| formula | space group | theory | result | expt. |
|---|---|---|---|---|
| ZrV3O9 | P21 | r2SCAN+U | computed direct band gap 1.64 eV | - |
| chalcopyrite magnesium silicon diphosphide | I-42d | HSE | computed direct band gap 1.96 eV | band gap 2.03 eV (chalcopyrite, 298 K, pseudodirect, E perpendicular to c, photoconductivity) |
| CaIn2F4 | I4/mmm | HSE | computed direct band gap 2.80 eV | - |
| GeMoO4 | I41md | HSE | computed direct band gap 1.05 eV | - |
| cobalt(IV) oxide | C2/m | r2SCAN+U+rVV10 | computed direct band gap 1.17 eV | - |
| Tl2MoF5 | Pnma | r2SCAN+U | computed direct band gap 3.24 eV | - |
| Ba2As2Se5 | P21 | HSE | computed direct band gap 1.70 eV; computed SOC-corrected band gap 1.59 eV | band gap 1.45 eV (monoclinic Ba2As2Se5 type, powder, diffuse reflectance) |
| NaSrP | F-43m | HSE | computed direct band gap 2.50 eV | - |
| Hg2BeTe3 | Imm2 | HSE | computed direct band gap 0.93 eV | - |
| AgAl3As2Te2 | P-4m2 | HSE | computed direct band gap 1.63 eV; computed SOC-corrected band gap 1.47 eV | - |
| In2Te2S | Imm2 | HSE | computed direct band gap 1.82 eV | - |
| RbBa4Sb3O | I4/mcm | HSE | computed direct band gap 1.66 eV | - |
| Ba2O(OH)2 | C2/m | HSE | computed direct band gap 4.64 eV | - |
| Ba2(CN2)Cl2 | C2/m | HSE | computed direct band gap 5.36 eV | - |
| chromous orthosilicate | Fddd | HSE | computed direct band gap 3.98 eV; volumetric mass density 4.17 g/cm³; E_hull (compound itself excluded from the hull) 49 meV per atom | - |
| BaCaF4 | Cmc21 | HSE | computed direct band gap 8.47 eV; computed SOC-corrected band gap 8.44 eV | - |